Computed values

Calculations on zinc-blende ZnTe with PBEsol yield a ν_H of 0.294, a longitudinal sound velocity v_l (polycrystalline) of 3.803 km/s, a shear sound speed (polycrystalline) of 2.053 km/s and an elastic-constant Debye temperature T_D of 224.9 K. Experiment gives it a Poisson's ratio of 0.3, a longitudinal speed of sound of 3.8 km/s (298 K) and a Debye temperature of 230 K (calorimetric, low-temperature heat capacity).

Calculations on L12 Pt3In (space group Pm-3m) (-1% biaxial strain in the (001) plane) with PBEsol yield a basal-plane ρ_e-ph at 300 K of 18.96 μΩ cm, a c-axis ρ_e-ph at 300 K of 20.53 μΩ cm, an electron-phonon coupling strength λ of 0.388 and an electron mean free path at 300 K of 5.843 nm.

Calculations on CaZn2As2 (space group No. 164) with revTPSS yield a directional harmonic mean hole mass ⟨1/m_h*⟩⁻¹ of 0.159 m_e.

With RPBE, we obtain for fluorite-type CoSi2 (space group Fm-3m) (-3% uniaxial strain along [001], other dimensions held) a basal-plane ρλ of 9.039 10⁻¹⁶ Ω m², a (ρλ)_c of 9.689 10⁻¹⁶ Ω m², an E_strained − E_unstrained of 9.253 meV/atom and a uniaxial stress (tension positive) of -7.777 GPa.